Simulation summary

Calculations on rhombohedral LuZnPO in R3̄m with r2SCAN meta-GGA yield a volume of 15.7 Å³ per atom. Calculations on orthorhombic ordered Al₀.₅Ga₀.₅N in Cmmm with SCAN0 yield a volume of 11.1 Å³ per atom. With r2SCAN meta-GGA, we obtain for monoclinic Zn₄Cd₂Te₅Se in Cm a volume of 29.7 Å³ per atom. With PET-OMAD-S+D3(BJ) (machine-learned potential), we obtain for monoclinic ZnPSeS₂ in C2/m a volume of 19.1 Å³ per atom. With MS-PBEl, we obtain for tetragonal PdInAgCu in P4mm a volume of 16.2 Å³ per atom. With HSE06 hybrid DFT, we obtain for monoclinic molybdenum triselenide in P2₁/c a volume of 22.4 Å³ per atom. Calculations on tetragonal BeAg₂SnO₄ in I4̄ with MACE-MPA-0 (machine-learned potential) yield a volume of 13.5 Å³ per atom. With PET-MAD-S 1.6 (machine-learned potential), we obtain for delafossite CuInO2 in R-3m a volume of 13.6 Å³ per atom. In the lab, it shows a volume of 13.60 Å³/atom (diffraction). Calculations on tetragonal CaLa₂Zn in P4/mmm with r2SCAN meta-GGA yield a volume of 33.9 Å³ per atom. Calculations on Cu3Au-type Pt₃Sn ((001) plane strained biaxially by +1%) with GGA-PBEsol yield a volume of 16.2 Å³ per atom. When unstrained Pt3Sn (Pm-3m) is measured, the volume is 16.00 Å³/atom (diffraction). Calculations on orthorhombic BaAg₂SnS₄ in I222 with OFR2 yield a volume of 24.5 Å³ per atom. Experimentally, it has a volume of 24.78 Å³/atom (diffraction). With MS0, we obtain for trigonal Nb₂Ru in P3̄m1 (pressurized to 8 GPa) a volume of 15.7 Å³ per atom. With r²SCAN+rVV10, we obtain for tetragonal lithium fluoride in I4/mmm (remark: doubtful: two programs disagree under rVV10) a volume of 10.1 Å³ per atom. In the lab, LiF (Fm-3m) shows a volume of 8.17 Å³/atom (diffraction). With HSE06+D3(BJ), we obtain for trigonal Hf₂TiTe₆ in P3̄m1 a volume of 26.8 Å³ per atom. With DFT-LDA, we obtain for tetragonal CsSrP in P4/nmm a volume of 35.9 Å³ per atom. With DFT-LDA, we obtain for monoclinic ordered Sc₀.₂₅In₀.₅Al₀.₂₅N in C2/m a volume of 11.0 Å³ per atom. With GGA-PBEsol, we obtain for monoclinic Al₃NPAs in Cm (remark: doubtful: it relaxed to a cell whose proportions differ from the given one's by over 8%) a volume of 17.1 Å³ per atom. With r2SCAN meta-GGA, we obtain for trigonal InGa₅P₅As in P3m1 a volume of 21.5 Å³ per atom. With r2SCAN meta-GGA, we obtain for orthorhombic BGaAl₃As₅ in Imm2 a volume of 21.0 Å³ per atom. With PET-MAD-S 1.6 (machine-learned potential), we obtain for tetragonal ordered AlP₀.₄As₀.₆ in I4̄m2 a volume of 21.9 Å³ per atom. Calculations on delta′-NbN in P63/mmc with revTPSS yield a volume of 10.9 Å³ per atom. Measurements on it find a volume of 10.55 Å³/atom (diffraction). Calculations on hexagonal ScZrSnN in P6̄m2 with BEEF-vdW yield a volume of 17.3 Å³ per atom. With HISS, we obtain for monoclinic ordered Cd₀.₆Zn₀.₄S₀.₂Te₀.₈ in Cm a volume of 30.0 Å³ per atom. Calculations on tetragonal Mg₂GaSn in I4/mmm with PET-MAD-S 1.6 (machine-learned potential) yield a volume of 20.8 Å³ per atom.